We ran DFT-LDA on HfTi2VO8 (space group #6) (+2.4% uniaxial deformation along [100]) and found that its magnetization M is 0.08 μ_B/atom. When pyrophanite (MnTiO3) (space group R-3) is calculated with DFT-LDA, the magnetization M is 0.00 μ_B/atom. We ran HSE on V2WMoS8 (space group P-6m2) (+1.5% biaxial strain in the (0001) plane) and found that its magnetization M is 0.17 μ_B/atom. When LaMnSi (space group #129) is calculated with GGA-PBEsol, the magnetization M is 0.59 μ_B/atom. As measured, it has a saturation moment per atom of 0.08 μB (PbFCl type). We ran GGA-PBE on NiBr3 (space group R-3) (on the lattice of CrBr3) and found that its magnetization M is 0.25 μ_B/atom. We ran r²SCAN on Sr5Ni2BiO10 (space group #139) and found that its magnetization M is 0.06 μ_B/atom. We ran GGA-PBE on SrMnF4 (space group #140) and found that its magnetization M is 0.83 μ_B/atom. We ran PBE+U on Na3Co3TeO8 (space group C2/m) and found that its magnetization M is 0.13 μ_B/atom. When Mn3Sn (space group #139) ((001) in-plane biaxial strain of +3.6%) is calculated with GGA-PBEsol, the magnetization M is 0.22 μ_B/atom. When MgFeO2 (space group P4/mmm) is calculated with GGA-PBEsol, the magnetization M is 0.68 μ_B/atom. When Tl-2201 (Tl2Ba2CuO6) (space group #139) ((100) in-plane biaxial strain of +2.25%) is calculated with GGA-PBE, the magnetization M is 0.01 μ_B/atom. When CoZnTe2 (space group #160) (-1.5% uniaxial deformation along [1-100]) is calculated with GGA-PBEsol, the magnetization M is 0.37 μ_B/atom. When NaCrSe2 (space group #166) ([0001]–[1-100] shear strain: +3%) is calculated with SCAN, the magnetization M is 0.75 μ_B/atom. As measured, unstrained NaCrSe2 (R-3m) has a saturation moment per atom of 0.75 μB (single crystal, in a saturating field, 2 K, SQUID magnetometry). When V2MoO6 (space group #14) is calculated with PBE+U, the magnetization M is 0.44 μ_B/atom. We ran DFT-LDA on FeAlNP (space group #156) (same cell size and shape as FeAlNAs) and found that its magnetization M is 0.94 μ_B/atom. When Ba2RuVO6 (space group #123) is calculated with GGA-PBE, the magnetization M is 0.15 μ_B/atom. When Ir3Co7 (space group #156) (under 5 GPa pressure) is calculated with r²SCAN, the magnetization M is 1.36 μ_B/atom. When Pb2FeNbO6 (space group P4/mmm) (+2% uniaxial strain along [001], other dimensions held) is calculated with GGA-PBE (remark: not the ground state), the magnetization M is 0.42 μ_B/atom. We ran r²SCAN on NaRuO2 (space group R-3m) (-4.5% uniaxial strain along [0001], other dimensions held) and found that its magnetization M is 0.25 μ_B/atom. When Na2MnO3 (space group #12) is calculated with DFT-LDA (remark: not the ground state), the magnetization M is 0.50 μ_B/atom. We ran GGA-PBEsol on CrTaNb2N4 (space group #166) (same cell size and shape as TiTaNb2N4) (remark: doubtful) and found that its magnetization M is 0.29 μ_B/atom. We ran GGA-PBEsol on FeNiB (space group #46) ((001) in-plane biaxial strain of +3.6%) and found that its magnetization M is 0.72 μ_B/atom. When CoAuAgPb (space group #166) (under 5 GPa pressure) is calculated with GGA-PBEsol, the magnetization M is 0.33 μ_B/atom. When KTi2TaO6 (space group P4mm) is calculated with HSE03 (remark: not the ground state), the magnetization M is 0.19 μ_B/atom.